Computed values

formula	space group	case	functional	result	lab value
Cu2 Mg1 Pd3	P-3m1, #164	+3% biaxial strain in the (10-10) plane	rSCAN	energy relative to the unstrained cell 15.61 meV/atom; mean in-plane stress, positive in tension 5.841 GPa	-
AlH3	R-3c	-	GW (G₀W₀@PBEsol)	calculated band gap 4.4 eV	optical gap 3.72 eV (powder, UV-vis diffuse reflectance absorption edge)
Cr6 In1 Si1	Pm-3, #200	-1% biaxial strain in the (001) plane	r²SCAN	volume 12 Å³/atom	-
Au2 In2 Sn3	I4/mmm, #139	-	PET-OMat-S (machine-learned potential)	volume 25 Å³/atom	-
C4 Hf1 Si4 Sn1	Cm, #8	-1.5% biaxial strain in the (001) plane	GAM	volume 13 Å³/atom	-
Ag2 Al1 F6 Na1	Fm-3m, #225	-	GGA-PBEsol	mean electron effective mass 0.46 m_e	-
AuAg8	I4/mmm	+1.5% biaxial strain in the (001) plane	GFN1-xTB (tight binding)	energy relative to the unstrained cell 1.321 meV/atom; mean in-plane stress, positive in tension 0.822 GPa	-
Au1 Li2 S2 Se2 Ta1	Fmm2, #42	-	HSE	volume 24 Å³/atom	-